First-principles data

Task: estimate the r2SCAN result for SiB$_3$CP$_3$ (P3m1, no. 156).
Answer: K$_0$ 180 GPa

Task: estimate the r2SCAN result for the beryllium thorium nitride Be$_2$ThN$_2$ (P$\bar{3}$m1, no. 164).
Answer: K$_0$ 190 GPa

Task: estimate the r2SCAN result for Ce$_2$PON (P3m1, no. 156).
Answer: K$_0$ 125 GPa

Q: What does r2SCAN+rVV10 give for the cesium lanthanum selenide CsLaSe$_2$ (R$\bar{3}$m, no. 166)?
A: The K$_0$ is 36 GPa.

Task: estimate the r2SCAN result for CuBe$_2$O$_2$F (Cmc2$_1$, no. 36).
Answer: K$_0$ 142 GPa

Q: What does r2SCAN give for RhTaO4 (I41md)?
A: The K$_0$ is 249 GPa.

Q: What does r2SCAN give for ThNF (F-43m)?
A: The K$_0$ is 171 GPa.

Q: What does r2SCAN give for Li$_2$Al$_3$SbO$_8$ (R$\bar{3}$m, no. 166)?
A: The K$_0$ is 150 GPa.

Q: What does r2SCAN give for the barium actinium gallium oxide BaAcGaO$_4$ (I4mm, no. 107)?
A: The K$_0$ is 135 GPa.

Task: estimate the r2SCAN result for ScTaC2 (R-3m).
Answer: K$_0$ 244 GPa

As measured, OsN2 (Pnnm) has a bulk modulus of 358 GPa (synchrotron XRD in diamond-anvil cell).
Q: What does r2SCAN give for OsN2 (Pnnm)?
A: The K$_0$ is 385 GPa.

Q: What does r2SCAN give for the barium iridium tantalum oxide Ba$_2$IrTaO$_6$ (Fm$\bar{3}$m, no. 225)?
A: The K$_0$ is 188 GPa.

Q: What does r2SCAN give for LuSiCN (R$\bar{3}$m, no. 166)?
A: The K$_0$ is 174 GPa.

Task: estimate the r2SCAN result for PaB2P2N7 (Pmn21).
Answer: K$_0$ 100 GPa

Q: What does r2SCAN give for SrPbO$_2$F$_2$ (P$\bar{4}$m2, no. 115)?
A: The K$_0$ is 88 GPa.

Q: What does r2SCAN give for YTiO2N (Cc)?
A: The K$_0$ is 149 GPa.